Computed values

Formula; Symmetry; Case; Theory; Remark; Result; experiment
Re2SSeTe2; P3m1; -; PBE+D3(BJ); -; volume per atom 20.5 Å^3/atom; -
Sn3Se2Te; P-3m1, no. 164; -; r2SCAN; -; "calculated density 6.154 g/cm^3; mean NN distance 3.045 Å; lattice constant a 4.342 Å; unit-cell parameter c 10.60 Å; average distance from the Sn site to its 6 nearest neighbors 3.069 Å"; -
MnS; P4/nmm; at 2 GPa; PBEsol; -; volume per atom 15.5 Å^3/atom; MnS (F-43m) at ambient pressure: volume = 21.95 Å³/atom (diffraction)
Ni2CoRu; F-43m, no. 216; fixed MnCoNi2 cell; r2SCAN; -; magnetic moment 1.23 Bohr magnetons per atom; -
AlB2N2Sb; Cm; -; PBEsol; -; E_f -0.47 eV/atom; -
Si5C2Ge3; I-4m2; +2% biaxial strain in the (001) plane; PBE; -; "density of states N(E) averaged over approximately EF ± 0.2 eV 0.092 states/eV per atom; strain energy 7.009 meV per atom; average in-plane stress (tensile positive) 3.493 GPa"; -
ordered InP0.5Sb0.5; P3m1, no. 156; +1% (0001) biaxial strain, out-of-plane dimension fixed; LDA; -; "density of states N(E) averaged over approximately EF ± 0.2 eV 0.059 states/eV per atom; strain energy 2.258 meV per atom; average in-plane stress (tensile positive) 1.237 GPa"; -
FeNi; Pm-3m, no. 221; -; EAM (force field); without LO-TO splitting; highest optical phonon frequency at Γ 265 cm-1; -
MoNb; Pm-3m, no. 221; -; PET-MAD-S 1.6 (machine-learned potential); -; E_f -0.10 eV/atom; -
ScGa5N6; Cm; -; MACE-MPA-0 (machine-learned potential); -; K0 151 GPa; -
Al3PAs2; P3m1; at 4 GPa; GFN1-xTB (tight binding); -; volume per atom 20.4 Å^3/atom; -
Ag6STeBr2; C2, no. 5; -; PBE; -; average distance from the Br site to its 4 nearest neighbors 2.889 Å; -
NiCoMn2; Pmmm, no. 47; biaxial ε∥ = -1%, (001) plane; MEAM (force field); -; volume per atom 11.4 Å^3/atom; -
TaNb2TiO8; Pm, no. 6; biaxial ε∥ = -0.8%, (010) plane; SevenNet-l3i5 (machine-learned potential); -; "strain energy 1.398 meV per atom; average in-plane stress (tensile positive) -2.329 GPa"; -
KAgBr2; P-3m1; -; PET-MAD-S 1.6 (machine-learned potential); without LO-TO splitting; highest optical phonon frequency at Γ 153 cm-1; -
HfGeO4; Cmmm; -; r2SCAN; -; K0 238 GPa; HfGeO4 (I41/a): bulk modulus = 242 GPa
tungstic oxide (WO3); P-42_1m, no. 113; biaxial ε∥ = +0.75%, (001) plane; PBE; -; out-of-plane strain normal to (001) -0.951 %; -
BiSbS3; Cm, no. 8; -; PBE+D3(BJ); -; E_f -0.37 eV/atom; -
CoY4O7; P-1, no. 2; -; PBE+U; -; E_f -3.50 eV/atom; -
Ti2HfCN2; P3m1; +1.2% biaxial strain in the (0001) plane; PBEsol; -; "density of states N(E) averaged over approximately EF ± 0.2 eV 0.351 states/eV per atom; strain energy 5.092 meV per atom; average in-plane stress (tensile positive) 6.524 GPa"; -
Ni2Bi2SrO7; C2, no. 5; -; PBE+U; -; E_f -1.54 eV/atom; -
AuCu3Sn4; P2/m; +1.5% uniaxial strain along [100]; PBEsol; -; computed energy band gap 0.00 eV; -
ordered SnS0.5Se0.5; P4/nmm, no. 129; -; SevenNet-l3i5 (machine-learned potential); -; E_f -0.41 eV/atom; -
Heusler TiCo2Sn; Fm-3m; -; vdW-DF-cx; -; volume per atom 13.7 Å^3/atom; volume = 13.96 Å³/atom (diffraction)